Calculated properties

## ZnMg2Te3 (Imm2, No. 44)
a search for surface states (r2SCAN+rVV10) results
remark: may differ on a face or cut of like energy
calculated energy range of the band gap covered by surface states: 0.01 eV
calculated energy by which filled surface states extend into the bandgap: 0.01 eV
calculated extent of unoccupied surface states into the band gap: 0.00 eV

## KLiBaSrH6 (F-43m)
HSE06 hybrid DFT results
calculated band gap: 3.18 eV

## 3R-TaS2 (R3m)
rev-vdW-DF2 results
volume per atom: 19.3 Å³/atom
lab value: TaS2 (Fmm2): volume 35.06 Å³/atom (diffraction)

## GaKSb4Si2Se12 (P-42c, No. 112)
r2SCAN+rVV10 results
calculated minimum direct band gap: 1.93 eV

## Cd2HgRb2Te4 (I222, No. 23)
r2SCAN+rVV10 results
E_form: -0.74 eV atom⁻¹

## CrB-type SrGe
r2SCAN meta-GGA results
remark: another defect is cheaper
lowest formation energy of an AB + BA antisite defect pair: 4.37 eV

## W2AlCsO8 (Cmcm, No. 63)
r2SCAN meta-GGA results
G: 30 GPa
Young's modulus: 79 GPa

## Sn24Pb2Cu27Sb4 (C2/m, No. 12)
r2SCAN meta-GGA results
volume per atom: 19.4 Å³/atom

## Ti2AlNi12CsO18 (C2/m, No. 12)
r2SCAN+U results
E_form: -1.74 eV atom⁻¹

## BeCO3 (P3121), (01-12) surface
r2SCAN+rVV10 results
ionisation potential from a semi-local functional: 8.21 eV
E_vac − E_CBM (semilocal DFT): 1.55 eV

## Y2SiO4Se (Pbcm, No. 57)
HSE06 hybrid DFT results
E_form: -3.17 eV atom⁻¹

## Ir3Ni2La (P6/mmm, No. 191), (20-21)-oriented surface, NSP calculation
r2SCAN meta-GGA results
work function: 4.05 eV

## V3InHg2Ag2O12 (Cc, No. 9)
r2SCAN meta-GGA results
G: 15 GPa
Young's modulus: 43 GPa

## Heusler Ru2TaAl (Fm-3m), no spin
r2SCAN meta-GGA results
theoretical density: 11.68 g/cm³
density of states at the Fermi energy: 0.011 per eV per atom

## ThCa2BrF5 (R-3m, No. 166), (0001)-oriented surface
r2SCAN+rVV10 results
ionisation energy: 3.88 eV

## BaLaNiPaO6 (Pc), (100) surface
r2SCAN+U results
specific surface energy: 1.03 J/m^2

## Sn2K2O3 (Pnma, No. 62)
r2SCAN meta-GGA results
total magnetic moment per atom: 0.00 μB per atom

## Sc4Ge7Cl (Cmcm)
DFT (PBEsol) results
incompressibility: 85 GPa

## Ga2Nd2SrO7 (P1, No. 1)
TASK results
remark: 4f levels left out
calculated energy difference ΔEg between the smallest direct and fundamental band gaps in TASK: 0.00 eV

## Si2C2H (P3m1)
HSE06 hybrid DFT results
calculated minimum direct band gap: 4.01 eV

## AuIrTa (Pnma, No. 62)
r2SCAN meta-GGA results
theoretical density: 19.51 g/cm³
formation energy with respect to competing phases: 57 meV atom⁻¹
atomization energy per atom: 6.55 eV atom⁻¹
density of states at the Fermi energy: 0.26 per eV per atom

## Pb3LiSiSe4Br3 (P3m1, No. 156), (11-20)-oriented surface
r2SCAN meta-GGA results
ionisation energy: 5.80 eV

## Zr7Hf8BiO32 (Cmm2, No. 35)
HSE06 hybrid DFT results
calculated band gap: 2.12 eV

## CeSi (Cmcm)
r2SCAN meta-GGA results
theoretical density: 5.76 g/cm³
formation energy with respect to competing phases: -32 meV atom⁻¹
atomization energy per atom: 5.08 eV atom⁻¹
density of states at the Fermi energy: 0.95 per eV per atom
lab value: CeSi (Pnma): density 5.694 g/cm³ (X-ray)

## CdI2-type MgBr2
r2SCAN+rVV10 results
E_form: -1.71 eV atom⁻¹
lab value: formation enthalpy -524.3 kJ/mol (hexagonal, 298 K)

## ZnCdMgBi2I12 (P312, No. 149)
HSE06 hybrid DFT results
calculated band gap: 3.16 eV

## Ti4MgC3N2 (R-3m, No. 166)
r2SCAN meta-GGA results
intrinsic resistivity at 300 K: 20.1 μΩ-cm

## Sn3S2O24Se4 (P21/c, No. 14)
r2SCAN+rVV10 results
remark: or more
mh* along the heaviest direction: 50 m0

## FeMn2 (I4/mmm, No. 139)
r2SCAN meta-GGA results
theoretical density: 6.78 g/cm³
formation energy with respect to competing phases: 78 meV atom⁻¹
atomization energy per atom: 3.63 eV atom⁻¹
density of states at the Fermi energy: 0.54 per eV per atom

## Ga3RhO6 (P21/c)
r2SCAN meta-GGA results
volume per atom: 10.8 Å³/atom

## WTaCsO5F2 (Cm, No. 8)
r2SCAN+rVV10 results
volume per atom: 15.7 Å³/atom

## BeHgTe2 (I-42d, No. 122)
r2SCAN+rVV10 results
volume per atom: 27.7 Å³/atom